DFT results

## Ga₂AlN₂P [Imm2]
PET-MAD-S 1.6 (machine-learned potential) results
remark: without LO-TO splitting
highest optical phonon frequency at Γ: 663 cm⁻¹

## Na₂CdPb [F4̄3m]
PET-OMAD-S (machine-learned potential) results
remark: without LO-TO splitting
highest optical phonon frequency at Γ: 164 cm⁻¹

## CaCoRuGe₂ [I4̄m2]
DFT (r2SCAN) results
remark: without LO-TO splitting
highest optical phonon frequency at Γ: 309 cm⁻¹

## TaZr₂Se₆ [P3̄m1]
rVV10 results
remark: without LO-TO splitting
highest optical phonon frequency at Γ: 260 cm⁻¹

## La2Ga2TeSe3 [Pm]
DFT (r2SCAN) results
remark: without LO-TO splitting
highest optical phonon frequency at Γ: 213 cm⁻¹

## TaNbPd₂ [P4mm], at the lattice parameters of TaVPd₂
DFT (r2SCAN) results
remark: without LO-TO splitting
highest optical phonon frequency at Γ: 244 cm⁻¹

## TiNbPd₄ [Pmmm]
DFT (PBEsol) results
remark: without LO-TO splitting
highest optical phonon frequency at Γ: 229 cm⁻¹

## black phosphorus (P), +1.5% shear, axes [100] and [001]
DFT-LDA results
remark: without LO-TO splitting
highest optical phonon frequency at Γ: 465 cm⁻¹
lab value: unstrained P (orthorhombic A17 black phosphorus, Cmce): highest zone-centre phonon = 467 cm⁻¹ (Raman)

## V₂WO₈ [Cm]
DFT (PBEsol) results
remark: without LO-TO splitting
highest optical phonon frequency at Γ: 982 cm⁻¹

## potassium tetrafluoroaurate(III) (KAuF₄) [I4/mcm]
DFT (PBEsol) results
remark: without LO-TO splitting
highest optical phonon frequency at Γ: 581 cm⁻¹

## GaZn₂SbSO₅ [P1]
MACE-MPA-0+D3(BJ) (machine-learned potential) results
remark: without LO-TO splitting
highest optical phonon frequency at Γ: 646 cm⁻¹

## InGa₃N₃As [Cm]
PET-OMat-S (machine-learned potential) results
remark: without LO-TO splitting
highest optical phonon frequency at Γ: 574 cm⁻¹

## Fr₂AgGaF₆ [Fm3̄m], -0.75% isotropic strain within the (111) plane
DFT (PBEsol) results
remark: without LO-TO splitting
highest optical phonon frequency at Γ: 485 cm⁻¹

## Cu₃NbS₂Te₂ [Cmm2]
PET-OMAD-S (machine-learned potential) results
remark: without LO-TO splitting
highest optical phonon frequency at Γ: 403 cm⁻¹

## Co₂RhNi₃Zn₆ [Immm]
SevenNet-l3i5 (machine-learned potential) results
remark: without LO-TO splitting
highest optical phonon frequency at Γ: 247 cm⁻¹

## β-tungsten monoboride [Cmcm]
DFT (PBEsol) results
remark: without LO-TO splitting
highest optical phonon frequency at Γ: 677 cm⁻¹

## Sc2AlN3 [C2/m]
DFT (PBEsol) results
remark: without LO-TO splitting
highest optical phonon frequency at Γ: 737 cm⁻¹

## ScIn2Ga2N5 [R3m]
hybrid DFT (HSE06) results
remark: without LO-TO splitting
highest optical phonon frequency at Γ: 715 cm⁻¹

## La2GaCoO6 [R-3], on the lattice of La2InGaO6
PET-OMat-S (machine-learned potential) results
remark: without LO-TO splitting
highest optical phonon frequency at Γ: 536 cm⁻¹

## Zn3Cd2HgTe6 [P3m1]
PET-MAD-S 1.6 (machine-learned potential) results
remark: without LO-TO splitting
highest optical phonon frequency at Γ: 193 cm⁻¹

## MgSiS₃ [R3̄]
HSE06+D3 results
remark: without LO-TO splitting
highest optical phonon frequency at Γ: 483 cm⁻¹

## Sc₃TiRh₂ [P4mm]
DFT (r2SCAN) results
remark: without LO-TO splitting
highest optical phonon frequency at Γ: 274 cm⁻¹

## SiSe₂F₅ [C2/m]
HSE06+D3(BJ) results
remark: without LO-TO splitting
highest optical phonon frequency at Γ: 838 cm⁻¹

## AlB6N4P3 [R3m], -1.5% biaxial strain in the (0001) plane
DFT (r2SCAN) results
remark: without LO-TO splitting
highest optical phonon frequency at Γ: 1145 cm⁻¹